Simulation summary

With r²SCAN+rVV10 shifted to the HSE06 gap, we obtain for YInTe2 in No. 10 a refractive index at 589 nm (along b) of 3.56, a refractive index at 589 nm (perpendicular to the ab plane) of 4.13 and a refractive index at 589 nm (along a) of 4.57. With r²SCAN+rVV10 shifted to the HSE06 gap, we obtain for MgIn2S4 in No. 166 a refractive index at 589 nm (across c) of 2.43 and a refractive index at 589 nm (along c) of 2.61. Calculations on PdCl5 in No. 2 with r²SCAN+rVV10 shifted to the HSE06 gap yield a refractive index at 589 nm (at 39° from a) of 2.55, a refractive index at 589 nm (at 50° from c) of 2.28 and a refractive index at 589 nm (at 40° from c) of 2.92. Calculations on Sr2CeZrO6 in P21/c with r²SCAN shifted to the HSE06 gap yield a refractive index at 589 nm (nearly perpendicular to the ab plane) of 2.03, a refractive index at 589 nm (along b) of 2.04 and a refractive index at 589 nm (at 9° from a) of 2.04. With r²SCAN shifted to the HSE06 gap, we obtain for K2CaH3F in Immm a refractive index at 589 nm (along a) of 1.62, a refractive index at 589 nm (along b) of 1.59 and a refractive index at 589 nm (along c) of 1.60. With r²SCAN+rVV10 shifted to the HSE06 gap, we obtain for RbUOS2 in P21/m a refractive index at 589 nm (at 32° from a) of 1.95, a refractive index at 589 nm (at 47° from c) of 2.09 and a refractive index at 589 nm (along b) of 2.23. Calculations on TlCeMo2O8 in No. 164 with r²SCAN+U shifted to the HSE06 gap yield a refractive index at 589 nm (across c) of 1.85 and a refractive index at 589 nm (along c) of 1.89. With r²SCAN shifted to the HSE06 gap, we obtain for CdP2 in No. 98 a refractive index at 589 nm (across c) of 3.51 and a refractive index at 589 nm (along c) of 3.79. Measurements on CdP2 (P43212) find a refractive index of 3.422 (single crystal, at 632.8 nm, in the basal plane, 293 K) and a refractive index of 3.281 (single crystal, at 632.8 nm, along c, 293 K). Calculations on C12H6Cl4 in No. 15 with r²SCAN+rVV10 shifted to the HSE06 gap yield a refractive index at 589 nm (along b) of 1.68, a refractive index at 589 nm (at 35° from a) of 1.93 and a refractive index at 589 nm (at 29° from c) of 2.10. With r²SCAN+rVV10 shifted to the HSE06 gap, we obtain for CsKSiSe3 in No. 12 a refractive index at 589 nm (along b) of 2.02, a refractive index at 589 nm (at 11° from a) of 2.15 and a refractive index at 589 nm (at 48° from c) of 2.17. With r²SCAN shifted to the HSE06 gap, we obtain for Ba2V2Te2O11 in No. 11 a refractive index at 589 nm (along a) of 1.98, a refractive index at 589 nm (along b) of 2.03 and a refractive index at 589 nm (perpendicular to the ab plane) of 2.08. With r²SCAN+rVV10 shifted to the HSE06 gap, we obtain for C14H17N3 in No. 2 a refractive index at 589 nm (at 41° from b) of 1.52, a refractive index at 589 nm (at 39° from a) of 1.85 and a refractive index at 589 nm (at 35° from c) of 2.10. Calculations on HgO2 in No. 61 with r²SCAN+rVV10 shifted to the HSE06 gap yield a refractive index at 589 nm (along a) of 2.76, a refractive index at 589 nm (along b) of 2.26 and a refractive index at 589 nm (along c) of 2.15. Calculations on SrCo(PO4)2 in No. 2 with r²SCAN+U shifted to the HSE06 gap yield a refractive index at 589 nm (at 51° from c) of 1.39, a refractive index at 589 nm (at 42° from c) of 2.13 and a refractive index at 589 nm (at 32° from a) of 1.89. Calculations on Mn3Fe2O8 in No. 31 with r²SCAN+U shifted to the HSE06 gap yield a refractive index at 589 nm (along a) of 2.68, a refractive index at 589 nm (along b) of 1.78 and a refractive index at 589 nm (along c) of 2.11. Calculations on BaTeSe2 in No. 10 with r²SCAN+rVV10 shifted to the HSE06 gap yield a refractive index at 589 nm (nearly perpendicular to the bc plane) of 2.50, a refractive index at 589 nm (at 9° from c) of 4.44 and a refractive index at 589 nm (along b) of 4.99.